Computed values

| formula | symmetry | case | theory | remark | average volume per atom [A^3/atom] | experimental value |
|---|---|---|---|---|---|---|
| GaAlS3 | Cm, #8 | - | PBEsol | - | 18.8 | - |
| In3Sb | Pmm2, #25 | -3.6% biaxial strain in the (100) plane | PET-OMAD-S (machine-learned potential) | doubtful: it relaxed to a cell whose proportions differ from the given one's by over 8% | 25.7 | - |
| NaLuS2 | R-3m, #166 | - | LDA | - | 20.3 | volume 21.69 Å³/atom (300 K, diffraction) |
| BaFe2P2I2 | Immm, #71 | spins alternating (110) planes | PBEsol | - | 26.9 | - |
| Ca3GeS | Imma | - | PBEsol | - | 27.5 | - |
| FePtPdNi | Pmmm, #47 | +1.5% biaxial strain in the (010) plane | PBEsol | - | 13.2 | - |
| GeSi3C4 | Cm, #8 | - | AM05 | - | 10.8 | - |
| MoAl | Cmmm, #65 | - | PET-OMat-S (machine-learned potential) | - | 15.3 | - |
| SnSi4C5 | I-4m2, #119 | -0.75% biaxial strain in the (001) plane | PBE | - | 11.4 | - |
| TiSi2O6 | C222, #21 | - | MACE-MPA-0 (machine-learned potential) | - | 15.9 | - |
| V3W4N7 | P3m1, #156 | +0.8% uniaxial strain along [0001] | r2SCAN | - | 9.5 | - |
| LaBC | I4mm, #107 | - | PBEsol | - | 17.9 | - |
| IrO2 | Pa-3, #205 | - | PET-OMat-S (machine-learned potential) | - | 10.0 | IrO2 (P42/mnm): volume 10.68 Å³/atom (diffraction) |
| AlScO3 | P3m1, #156 | - | PBE+D3(BJ) | - | 11.1 | AlScO3 (Pnma): volume 9.30 Å³/atom (293 K, diffraction) |
| zinc-blende ZnS | F-43m, #216 | at 1.5 GPa | Stillinger-Weber (force field) | - | 19.4 | ZnS (F-43m) at ambient pressure: volume 19.09 Å³/atom (diffraction) |
| Li3NbS4 | P-43m | - | PBEsol | - | 27.1 | - |
| BaSr2MgGe2O8 | P-3m1, #164 | -4.5% biaxial strain in the (0001) plane | rigid-ion Morse (force field) | - | 13.4 | - |
| BaSrTi2O6 | Cm, #8 | -0.8% biaxial strain in the (010) plane | rigid-ion Morse (force field) | doubtful | 12.3 | - |
| CuCrS2 | R3m, #160 | +2% biaxial strain in the (0001) plane | MACE-MPA-0 (machine-learned potential) | - | 17.1 | unstrained CuCrS2 (R3m): volume 16.35 Å³/atom (300 K, diffraction) |
| CaF2-type NiSi2 | - | - | GFN1-xTB (tight binding) | - | 15.0 | volume 13.17 Å³/atom (diffraction) |
| Ga4As3Bi | Pmm2, #25 | - | PBEsol | - | 24.7 | - |
| HfGeSi2O8 | P3m1, #156 | at 3 GPa | PBE | - | 21.0 | - |
| Ca2OCl2 | Cmmm, #65 | - | LDA | - | 19.1 | - |
| LiHS | Ama2, #40 | - | r2SCAN | - | 15.6 | volume 15.90 Å³/atom (diffraction) |
| Bi3InS3Se3 | R3m, #160 | - | LDA | - | 25.0 | - |
| Pd2InSb | P2_1, #4 | at 4 GPa | PBE | - | 18.6 | - |
| ScAl3O6 | P-3m1, #164 | at 4 GPa | PET-MAD-S 1.6 (machine-learned potential) | - | 9.5 | - |
| Al2Ga2PAs3 | Pm, #6 | - | GFN1-xTB (tight binding) | - | 22.5 | - |
| Bi4Se3Te3 | C2, #5 | - | PET-OMAD-S (machine-learned potential) | - | 30.5 | - |
| BAlAs2 | P-4m2, #115 | - | PET-MAD-S 1.6 (machine-learned potential) | - | 18.2 | - |
| Cs2AlGaS4 | C2 | -1.2% biaxial strain in the (001) plane | MS2 | - | 30.9 | - |
| Hf2Ti3N5 | C2/m, #12 | +2.25% uniaxial strain along [001] | PET-OMat-S (machine-learned potential) | - | 10.7 | - |